Q: What does PET-OMAD-S (machine-learned potential) give for Hg4Se3S in #215?
A: The volume is 28 Å³ per atom.

Q: What does PBE give for cubic perovskite CaSnO3 in Pm-3m?
A: The volume is 13 Å³ per atom.
In the lab, CaSnO3 (Pm-3m) shows a volume of 12.28 Å³/atom (diffraction).

Q: What does PBEsol give for ZrTi2GeO8 in #6?
A: The volume is 17 Å³ per atom.

Q: What does optB88-vdW give for zinc-blende GaP?
A: The volume is 21 Å³ per atom.
In the lab, GaP (F-43m) shows a volume of 20.24 Å³/atom (diffraction).

Q: What does optB88-vdW give for SnPt2S6 in P-31m?
A: The volume is 22 Å³ per atom.

Q: What does PBEsol give for Ni3Sn2 in Pnma?
A: The volume is 15 Å³ per atom.

Task: estimate the PET-OMat-S (machine-learned potential) result for Sc3CoC4 in #71.
Answer: volume 11 Å³ per atom
Experimentally, Sc3CoC4 (Immm) has a volume of 11.11 Å³/atom (293 K, diffraction).

Q: What does Tersoff (force field) give for ZnO in #216?
A: The volume is 12 Å³ per atom.
Experimentally, ZnO (P63mc) has a volume of 11.80 Å³/atom (diffraction).

Task: estimate the PBEsol result for TiSi3C4 in #156.
Answer: volume 11 Å³ per atom

Q: What does MACE-MPA-0 (machine-learned potential) give for Cs2NO8I in #119?
A: The volume is 23 Å³ per atom.

Task: estimate the PBE result for KCo2In9 in #191.
Answer: volume 24 Å³ per atom
Experimentally, KCo2In9 (P6/mmm) has a volume of 23.63 Å³/atom (293 K, diffraction).

Q: What does PBEsol give for 4H-Ag?
A: The volume is 17 Å³ per atom.
Experimentally, it has a volume of 18.04 Å³/atom (diffraction).

Q: What does PET-OMAD-S+D3(BJ) (machine-learned potential) give for MgSiN2 in #160?
A: The volume is 11 Å³ per atom.

Q: What does SevenNet-0 (machine-learned potential) give for In3PAsSb in #156?
A: The volume is 31 Å³ per atom.

Q: What does PBE give for Mn2AlB2 MAB phase?
A: The volume is 9 Å³ per atom.
In the lab, it shows a volume of 9.35 Å³/atom (diffraction).

Q: What does PBE+D3(BJ) give for delta-GaSe in #186?
A: The volume is 24 Å³ per atom.
Experimentally, it has a volume of 24.41 Å³/atom (diffraction).